Computed values

Crystal & Symmetry & Theory & Result & experiment \\
\hline
Ba4CoO5 & P4/nmm, tetragonal & r2SCAN & atomic volume 18.8 A^3/atom & - \\
Ba3La2Fe3O12 & P1, triclinic & r²SCAN+U & largest site-resolved magnetic moment 3.72 μB; μ_0M 0.51 T & - \\
MnV2O6 & C2/m & r²SCAN+U & atomic volume 18.9 A^3/atom & - \\
EuNi2Ge2 & I4/mmm, tetragonal & r2SCAN & enthalpy of formation -0.60 eV/atom & - \\
CuCd2InSe4 & I-4, tetragonal & HSE06 & calculated VBM–CBM gap 1.02 eV & CuCd2InSe4 (alloy, F-43m): band gap = 1.05 eV \\
TlYF6 & P-6m2 & optB86b-vdW & magnetic moment per atom 0.00 μB per atom & - \\
KTl3(CO3)Cl2 & Pm, monoclinic & r²SCAN+rVV10 & enthalpy of formation -1.42 eV/atom & - \\
KLuSe2 & R-3m, rhombohedral & r2SCAN & compression modulus 42 GPa & - \\
lithium iodide & P6_3/mmc, hexagonal & r²SCAN+rVV10 & enthalpy of formation -1.24 eV/atom & LiI (Fm-3m): formation enthalpy = -64.8 kcal/mol (single crystal, 298 K) \\
Ca2MnTeO6 & P21/c & r²SCAN+U & atomic volume 12.2 A^3/atom & - \\
RbMnBr3 & P63/mmc & r²SCAN+U & atomic volume 32.1 A^3/atom & volume = 31.43 Å³/atom (diffraction) \\
Lu3GaO6 & P2_1/c, monoclinic & HSE06 & enthalpy of formation -3.15 eV/atom & - \\